DFT results

* SnSi$_3$O$_8$ [R3m], at 2.5 GPa: PET-OMat-S (machine-learned potential) cell volume per atom 19.4 Å^3/atom
* MnCuZn$_2$ [P4/mmm]: GGA-PBE cell volume per atom 13.3 Å^3/atom
* MoRu$_3$ [Imm2]: PET-OMat-S (machine-learned potential) cell volume per atom 14.2 Å^3/atom
* GeSiO$_4$ [Cmmm], +1% uniaxial strain along [100]: MACE-MPA-0 (machine-learned potential) cell volume per atom 8.9 Å^3/atom
* Pd$_2$AuIn [Fm$\bar{3}$m], at 10 GPa: GGA-PBEsol cell volume per atom 15.5 Å^3/atom
* ReNiAs [F$\bar{4}$3m]: rSCAN cell volume per atom 14.8 Å^3/atom
* InAlPAs [R3m]: GGA-PBEsol cell volume per atom 24.1 Å^3/atom
* CoFe [P$\bar{6}$m2]: MEAM (force field) (remark: not the ground state) cell volume per atom 11.4 Å^3/atom [observed: CoFe (Pm-3m): volume = 11.66 Å³/atom (diffraction)]
* SnO$_2$ [P6$_4$22]: rigid-ion Morse (force field) cell volume per atom 24.0 Å^3/atom [observed: SnO2 (P42/mnm): volume = 11.92 Å³/atom (diffraction)]
* Li$_4$GeSiP$_4$ [Amm2]: SevenNet-l3i5 (machine-learned potential) (remark: doubtful: it relaxed to a cell whose proportions differ from the given one's by over 8%) cell volume per atom 17.7 Å^3/atom
* Ir [Fd$\bar{3}$m]: WC cell volume per atom 15.3 Å^3/atom [observed: Ir (Fm-3m): volume = 14.15 Å³/atom (diffraction)]
* orthorhombic ZnGeN$_2$: PET-OMat-S+D3(BJ) (machine-learned potential) cell volume per atom 11.5 Å^3/atom [observed: volume = 11.40 Å³/atom (diffraction)]
* Ca$_2$ZnBi$_2$ [Ibam]: GGA-PBE cell volume per atom 30.5 Å^3/atom
* In$_2$GaAlO$_6$ [P$\bar{6}$m2]: GGA-PBE cell volume per atom 11.7 Å^3/atom
* InGa$_2$N$_3$ [P6$_3$mc]: GGA-PBEsol cell volume per atom 12.7 Å^3/atom
* SiGe [Pmma]: GFN1-xTB (tight binding) cell volume per atom 23.1 Å^3/atom